## Zr3GeO8 (I-42m, no. 121)
DFT-PBE results
lattice constant a: 5.043 Å
lattice constant c: 10.57 Å
density: 5.859 g/cm³
mean distance to the nearest neighbour: 1.959 Å
shortest distance from Zr to its first shell of neighbours: 2.055 Å
longest distance from Zr to its first shell of neighbours: 2.239 Å
measured: a = 5.005, c = 10.452 Å (diffraction)

## KScRu2O6 (Amm2, no. 38)
DFT-PBE results
lattice constant a: 7.668 Å
lattice constant b: 5.537 Å
lattice constant c: 5.752 Å
density: 5.197 g/cm³
mean distance to the nearest neighbour: 2.038 Å